DFT results

Q: What does HSE06 give for monoclinic HgZnSeS [Cc] (+2.4% uniaxial deformation along [010], cell otherwise fixed) (remark: without LO-TO splitting)?
A: The ω_max(Γ) is 288 cm^-1.

Task: estimate the PBEsol result for rhombohedral Sr3SeO6 [R-3] (remark: without LO-TO splitting).
Answer: ω_max(Γ) 705 cm^-1

Task: estimate the PBEsol result for Sc4SiSe3 [I4/mmm] (-2% uniaxial strain along [100]) (remark: without LO-TO splitting).
Answer: ω_max(Γ) 369 cm^-1

Q: What does r²SCAN give for rhombohedral Ge3Sn6C [R3m] (under 1.5 GPa pressure) (remark: without LO-TO splitting)?
A: The ω_max(Γ) is 542 cm^-1.

Q: What does PBEsol give for rhombohedral sodium lithium calcium phosphide (Na2Li2CaP2) [R-3m] ([1-100] axis strained uniaxially by -2.4%) (remark: without LO-TO splitting)?
A: The ω_max(Γ) is 439 cm^-1.

Q: What does r²SCAN give for RbCsMgBrCl3 [I4mm] (+1% biaxial strain in the (001) plane) (remark: without LO-TO splitting)?
A: The ω_max(Γ) is 262 cm^-1.

Q: What does r²SCAN give for rhombohedral cesium copper bismuth chloride (CsCu2BiCl6) [R-3] (under 1.5 GPa pressure) (remark: without LO-TO splitting)?
A: The ω_max(Γ) is 282 cm^-1.

Task: estimate the PBEsol result for tetragonal Hf-Ag compound HfAg2 [P4/nmm] (under 7.5 GPa pressure) (remark: without LO-TO splitting).
Answer: ω_max(Γ) 190 cm^-1

Task: estimate the r²SCAN result for hexagonal Sr-Ni compound SrNi [P6_3/mmc] (remark: without LO-TO splitting).
Answer: ω_max(Γ) 286 cm^-1

Q: What does PET-OMAD-S (machine-learned potential) give for tetragonal Ga3B2Bi5 [I-4m2] (remark: without LO-TO splitting)?
A: The ω_max(Γ) is 443 cm^-1.

Q: What does HSE06 give for BaGeAs2O8 [C2/m] (+0.5% biaxial strain in the (001) plane) (remark: without LO-TO splitting)?
A: The ω_max(Γ) is 958 cm^-1.

Q: What does PBEsol give for alpha-potassium acid fluoride (remark: without LO-TO splitting)?
A: The ω_max(Γ) is 1786 cm^-1.
As measured, KHF2 (I4/mcm) has a highest zone-centre phonon of 1450 cm⁻¹ (infrared absorption between 90 and 293 K).

Q: What does PBEsol give for cubic Cs2HfI6 (cesium hexaiodohafnate) [Fm-3m] (remark: without LO-TO splitting)?
A: The ω_max(Γ) is 151 cm^-1.

Task: estimate the r²SCAN result for VFePt2 [P4/mmm] (remark: doubtful; without LO-TO splitting).
Answer: ω_max(Γ) 235 cm^-1

Task: estimate the WC result for BaAg3Ge [I4mm] (remark: without LO-TO splitting).
Answer: ω_max(Γ) 205 cm^-1

Task: estimate the PBEsol result for rhombohedral Ba-Zn-Ni compound BaZn2Ni [R3m] (remark: without LO-TO splitting).
Answer: ω_max(Γ) 222 cm^-1

Task: estimate the PET-OMat-S (machine-learned potential) result for rhombohedral calcium indium tin oxide (CaIn2SnO6) [R3] (under 3 GPa pressure) (remark: without LO-TO splitting).
Answer: ω_max(Γ) 589 cm^-1

Q: What does r2SCAN+D4 give for trigonal Ba2SeH2 [P-3m1] (under 8 GPa pressure) (remark: without LO-TO splitting)?
A: The ω_max(Γ) is 885 cm^-1.

Task: estimate the rVV10 result for orthorhombic Ir-Zn compound Ir3Zn [Cmmm] (remark: without LO-TO splitting).
Answer: ω_max(Γ) 199 cm^-1

Q: What does HSE06 give for tetragonal Na2BiOF5 [I4mm] (remark: without LO-TO splitting)?
A: The ω_max(Γ) is 695 cm^-1.

Task: estimate the CHGNet 0.3.0 (machine-learned potential) result for rhombohedral lanthanum iron zinc oxide (La2FeZnO6) [R-3] (under 5 GPa pressure) (remark: without LO-TO splitting).
Answer: ω_max(Γ) 645 cm^-1

Q: What does SevenNet-l3i5 (machine-learned potential) give for tetragonal Zn-Ni-Ga compound ZnNi2Ga [P4/mmm] (remark: doubtful: it relaxed to a cell whose proportions differ from the given one's by over 8%; without LO-TO splitting)?
A: The ω_max(Γ) is 232 cm^-1.

Task: estimate the PET-OMat-S (machine-learned potential) result for SrLiSb [P-6m2] (on the lattice of SrLiBi) (remark: without LO-TO splitting).
Answer: ω_max(Γ) 335 cm^-1

Task: estimate the rVV10 result for trigonal Hf4TiS6Se4 [P3m1] ([1-100] axis strained uniaxially by -0.5%) (remark: without LO-TO splitting).
Answer: ω_max(Γ) 317 cm^-1

Task: estimate the PET-OMat-S (machine-learned potential) result for ScHfZr2 [P4/mmm] (remark: without LO-TO splitting).
Answer: ω_max(Γ) 168 cm^-1

Q: What does MACE-MPA-0 (machine-learned potential) give for rhombohedral ytterbium niobium oxide (Yb6NbO12) [R-3] (remark: without LO-TO splitting)?
A: The ω_max(Γ) is 740 cm^-1.

Q: What does PBEsol give for PtAgCu6 [P4/mmm] (remark: without LO-TO splitting)?
A: The ω_max(Γ) is 238 cm^-1.

Task: estimate the PET-OMAD-S (machine-learned potential) result for BePb3Sn2Te6 [C2/m] (remark: without LO-TO splitting).
Answer: ω_max(Γ) 479 cm^-1

Task: estimate the GFN1-xTB (tight binding) result for 2H-SiGe (under 2 GPa pressure) (remark: without LO-TO splitting).
Answer: ω_max(Γ) 348 cm^-1
When Si0.5Ge0.5 (diamond-type random alloy, Fd-3m) is measured, the highest zone-centre phonon is 490 cm⁻¹ (film, 300 K, Raman scattering).

Q: What does SevenNet-l3i5 (machine-learned potential) give for tetragonal Ti-V-W compound TiVW [I4mm] (remark: without LO-TO splitting)?
A: The ω_max(Γ) is 230 cm^-1.

Q: What does PBEsol give for trigonal barium zinc fluoride (Ba2ZnF6) [P-3m1] (remark: without LO-TO splitting)?
A: The ω_max(Γ) is 446 cm^-1.

Q: What does r²SCAN give for tetragonal Ga2AsBi [I-42d] (remark: without LO-TO splitting)?
A: The ω_max(Γ) is 246 cm^-1.